Calculated properties

In the lab, unstrained FeS (P4/nmm) shows a volume of 16.98 Å³/atom (diffraction). At the rVV10 level, FeS (#129) (-1% uniaxial strain along [100]) shows a volume per atom of 16 A^3/atom.
At the r2SCAN level, Al₃Ga₂As₅ (#160) (at 4 GPa) shows a volume per atom of 22 A^3/atom.
According to r2SCAN+rVV10, NiLa₂Sb (#38) has a volume per atom of 27 A^3/atom.
According to GFN1-xTB (tight binding), TlGa2AlAs4 (I-42m) has a volume per atom of 26 A^3/atom.
According to PET-OMat-S (machine-learned potential), AgCu₃Nb₆ (#38) (-2.25% biaxial strain in the (010) plane) has a volume per atom of 16 A^3/atom.
At the rVV10 level, SnSiTe₃ (#162) shows a volume per atom of 32 A^3/atom.
According to MACE-MPA-0 (machine-learned potential), ZnBeSeTe (#160) (+4.5% uniaxial strain along [1-100]) has a volume per atom of 24 A^3/atom.
According to r2SCAN, Cd2Hg2ZnSe5 (Imm2) has a volume per atom of 28 A^3/atom.
According to LDA, InAgPtMg (#216) has a volume per atom of 17 A^3/atom.
According to SevenNet-0 (machine-learned potential), ZnCu₆Ge (#187) has a volume per atom of 13 A^3/atom.
According to r2SCAN, WVZr (#129) has a volume per atom of 17 A^3/atom.
At the optB88-vdW level, TiGeO₄ (#119) shows a volume per atom of 12 A^3/atom.
According to HSE06, Ag₅Ir₂ (#12) has a volume per atom of 17 A^3/atom.
At the PBEsol level, Ag₅W (#155) shows a volume per atom of 16 A^3/atom.
At the mBEEF level, TaLuAs₂ (#194) shows a volume per atom of 19 A^3/atom.
According to rVV10, Mo₂Ti₂Se₅Te₃ (#156) has a volume per atom of 24 A^3/atom.
At the HSEsol level, Sn₂InAg (#123) shows a volume per atom of 24 A^3/atom.
At the HISS level, In₅N₄As (#44) shows a volume per atom of 17 A^3/atom.
According to PET-OMAD-S (machine-learned potential), BaCaPtGa (R3m) has a volume per atom of 32 A^3/atom.
According to PET-MAD-S 1.6 (machine-learned potential), MgCd2BeSe4 (Pm) has a volume per atom of 25 A^3/atom.
According to SevenNet-l3i5 (machine-learned potential), Cu₂RbCs₃P₂ (#6) (-3.6% biaxial strain in the (100) plane) (remark: doubtful: it relaxed to a cell whose proportions differ from the given one's by over 8%) has a volume per atom of 32 A^3/atom.
According to r2SCAN+D3(BJ)-ATM, CuGeSbTe (#160) has a volume per atom of 27 A^3/atom.
At the HSE06+D3 level, Al2S2ClBr (Cm) (-1.2% biaxial strain in the (010) plane) shows a volume per atom of 26 A^3/atom.
According to MACE-MPA-0 (machine-learned potential), InCaCl₃ (#63) has a volume per atom of 30 A^3/atom.
At the HISS level, Sn₂GeC₅ (#156) shows a volume per atom of 12 A^3/atom.
At the PET-OMAD-S (machine-learned potential) level, SnCs₂Cl₂I₂ (#139) shows a volume per atom of 41 A^3/atom.
At the PET-OMat-S (machine-learned potential) level, In₂CuAgTe₄ (#121) (-2% biaxial strain in the (001) plane) shows a volume per atom of 33 A^3/atom.
At the PBEsol level, GaInP₂ (#156) (at 1.5 GPa) shows a volume per atom of 22 A^3/atom.
At the r2SCAN level, B2Sc3N5 (R3m) shows a volume per atom of 11 A^3/atom.
At the MS-B86bl level, TiIrCuAl (F-43m) shows a volume per atom of 14 A^3/atom.
In experiments on Zn2Mg (P63/mmc), the volume is 16.23 Å³/atom (diffraction). According to r2SCAN+SOC, cubic Laves phase Zn₂Mg has a volume per atom of 16 A^3/atom.
At the PBEsol level, GeSiC (P3m1) (at 3 GPa) shows a volume per atom of 13 A^3/atom.